Compound; Space group; measured; Functional; V/N [Å³ per atom]
Na2CrMn3P3; C2/c; -; r²SCAN; 17.7
VMnB₂; C2/c, monoclinic; -; r²SCAN; 8.7
FePdO₂; R3̄m, rhombohedral; -; r2SCAN+U; 11.7
SrCaAu₂Si₂; P3̄m1, trigonal; -; r²SCAN; 23.2
SrHgSbF; P4/nmm; -; r²SCAN; 23.9
La2LuAlO6; R-3; -; HSE; 12.7
dirubidium oxide; P2₁/c, monoclinic; Rb2O (Fm-3m): volume 25.52 Å³/atom (diffraction); r2SCAN+rVV10; 24.9
L-antimony(III) oxide fluoride; Pnma, orthorhombic; volume 16.62 Å³/atom (diffraction); r2SCAN+rVV10; 16.1
Cs₂BaBr₄; I4̄2d, tetragonal; -; r2SCAN+rVV10; 38.4
ZrMnGe; P6̄2m, hexagonal; -; GGA-PBE; 16.7
LiBi₂SbO₆; P2/c, monoclinic; -; HSE; 15.3
Cu₂ZnTcO₆; P1, triclinic; -; r2SCAN+rVV10; 10.3
zinc carbodiimide; R3̄m, rhombohedral; ZnCN2 (I-42d): volume 13.16 Å³/atom (293 K, diffraction); r²SCAN; 10.6
Ni₂BeGe₂; Pnma, orthorhombic; -; r²SCAN; 12.0
cubic rubidium fluosilicate; Fm3̄m, cubic; -; GGA-PBE; 17.9
MnCo₂H₃; Pnma, orthorhombic; -; r²SCAN; 6.7
Cs₃NiO₂; P4₂/mnm, tetragonal; -; GGA-PBE; 28.9
CsGaH₂; Cmcm, orthorhombic; -; r²SCAN; 22.5
LuThRh; Pnma, orthorhombic; -; r²SCAN; 24.7
KCu₃Te₂; P6₃/mmc, hexagonal; KCu3Te2 (C2/m): volume 23.66 Å³/atom (diffraction); r²SCAN; 30.8
manganese trichloride; Fddd, orthorhombic; -; r2SCAN+U; 24.5
Mn2TiO6; C2/m; -; r2SCAN+U; 10.2
HeNaCl; F4̄3m, cubic; -; PBE0; 19.1
BaFe2Se4; I-4; -; r2SCAN+rVV10; 29.0